{"compound": "AgNCO", "space_group": "Cmcm", "system": "at 8 GPa", "method": "HSE06+D3", "calculated energy gap [eV]": 2.84}
{"compound": "orthorhombic Cs2CaClI3", "space_group": "Immm", "method": "PET-OMat-S (machine-learned potential)", "lowest optical phonon frequency at Γ (imaginary shown as negative) [cm⁻¹]": 14.65}
{"compound": "tetragonal Fe7Sn", "space_group": "I4/mmm", "system": "-2% uniaxial strain along [001]", "method": "r²SCAN", "DOS near E_F (about ±0.2 eV) [states/eV per atom]": 0.494, "near-E_F spin polarization [%]": -30.46, "maximum spin magnetic moment on a single atom [Bohr magnetons]": 2.687}
{"compound": "monoclinic K2TiBr4I2", "space_group": "C2/m", "method": "HSE06", "shortest I–neighbor distance in the first coordination shell [Å]": 2.770, "maximum distance from I to its first-shell neighbors [Å]": 2.770}
{"compound": "orthorhombic Pt3Rh3Al2", "space_group": "Pmmm", "method": "PET-OMat-S (machine-learned potential)", "formation energy per atom [eV atom⁻¹]": -0.59}
{"compound": "rhombohedral ZnSiCl6", "space_group": "R-3", "method": "LDA", "remark": "doubtful: it includes the strain energy of another functional's geometry", "formation energy per atom [eV atom⁻¹]": -1.26}
{"compound": "monoclinic MnFeCo3PtNi2", "space_group": "P2/m", "system": "+2.4% biaxial strain in the (001) plane", "method": "HSE12", "total magnetic moment per atom [μ_B/atom]": 1.91}
{"compound": "monoclinic Sn3Sc6Te11Se", "space_group": "Cm", "method": "PET-OMat-S (machine-learned potential)", "remark": "doubtful: it includes the strain energy of another functional's geometry", "formation energy per atom [eV atom⁻¹]": -0.94}
{"compound": "tetragonal CuSn2O3", "space_group": "P4mm", "system": "on the lattice of CdSn2O3", "method": "rev-vdW-DF2", "⟨d_NN⟩ [Å]": 2.133, "average distance from the Cu site to its 4 nearest neighbors [Å]": 1.994}
{"compound": "orthorhombic Ag2Zn5Al", "space_group": "Pbam", "method": "SevenNet-0 (machine-learned potential)", "formation energy per atom [eV atom⁻¹]": -0.06}
{"compound": "tetragonal NpIr2Si2", "space_group": "P4/nmm", "system": "+0.75% uniaxial strain along [001]", "method": "r2SCAN+SOC", "remark": "not the ground state", "total magnetic moment per atom [μ_B/atom]": 0.67}
{"compound": "Fe2CoPd3Ni2", "space_group": "R3m", "system": "at 1.5 GPa", "method": "r²SCAN", "lattice parameter along the a axis [Å]": 2.641, "unit-cell edge length c [Å]": 50.46, "volumetric mass density [g/cm³]": 9.923, "⟨d_NN⟩ [Å]": 2.526, "shortest Pd–neighbor distance in the first coordination shell [Å]": 2.611, "maximum distance from Pd to its first-shell neighbors [Å]": 2.834}
{"compound": "In4Al2P5As", "space_group": "P3m1", "system": "-1.6% biaxial strain in the (0001) plane", "method": "GGA-PBEsol", "volume [Å3/atom]": 23.6}
{"compound": "ScP", "space_group": "P-6m2", "system": "+3% uniaxial strain along [11-20]", "method": "GGA-PBEsol", "volume [Å3/atom]": 19.2, "observed": "unstrained ScP (Fm-3m): volume 18.74 Å³/atom (diffraction)"}
{"compound": "Fe2CuAlC", "space_group": "P4/mmm", "method": "PET-OMat-S (machine-learned potential)", "Hill shear modulus [GPa]": 85.45, "Young's modulus E in the Hill approximation [GPa]": 223.0, "elastic stiffness c11 [GPa]": 392.4, "elastic stiffness c12 [GPa]": 115.2, "elastic stiffness c13 [GPa]": 90.32, "elastic stiffness c33 [GPa]": 343.6}
{"compound": "tetragonal Fe2AuPdNi4", "space_group": "P4/mmm", "method": "HSE06", "total magnetic moment per atom [μ_B/atom]": 1.31}
{"compound": "α-CF4", "space_group": "C2/c", "system": "+1.5% biaxial strain in the (001) plane", "method": "LDA", "calculated direct band gap [eV]": 9.081}
{"compound": "rhombohedral RuCo2Ni2Si10", "space_group": "R3m", "system": "at 6 GPa", "method": "HSE06", "calculated energy gap [eV]": 0.00}
{"compound": "C10H14O4Ni", "space_group": "P-1", "method": "GGA-PBEsol", "calculated energy gap [eV]": 1.33}
{"compound": "C12H8Br2AuN4", "space_group": "P-1", "method": "r²SCAN", "volume [Å3/atom]": 13.3}
{"compound": "orthorhombic Ti5Ni6Al", "space_group": "Immm", "system": "on the lattice of Ti5Ru6Al", "method": "HSE12", "calculated energy gap [eV]": 0.00}
{"compound": "monoclinic AgZnBi", "space_group": "C2/m", "system": "+2.4% biaxial strain in the (010) plane", "method": "r2SCAN+SOC", "DOS near E_F (about ±0.2 eV) [states/eV per atom]": 0.270}
{"compound": "tetragonal Cu2CoAl2", "space_group": "I4/mmm", "method": "optB86b-vdW", "DOS near E_F (about ±0.2 eV) [states/eV per atom]": 0.690, "near-E_F spin polarization [%]": -51.25, "maximum spin magnetic moment on a single atom [Bohr magnetons]": 1.113}
{"compound": "tetragonal ZrNi2Si2", "space_group": "I4/mmm", "system": "+2% biaxial strain in the (001) plane", "method": "CHGNet 0.3.0 (machine-learned potential)", "ΔE vs. the undeformed cell [meV atom⁻¹]": 4.778, "⟨σ_∥⟩ (tension positive) [GPa]": 2.305}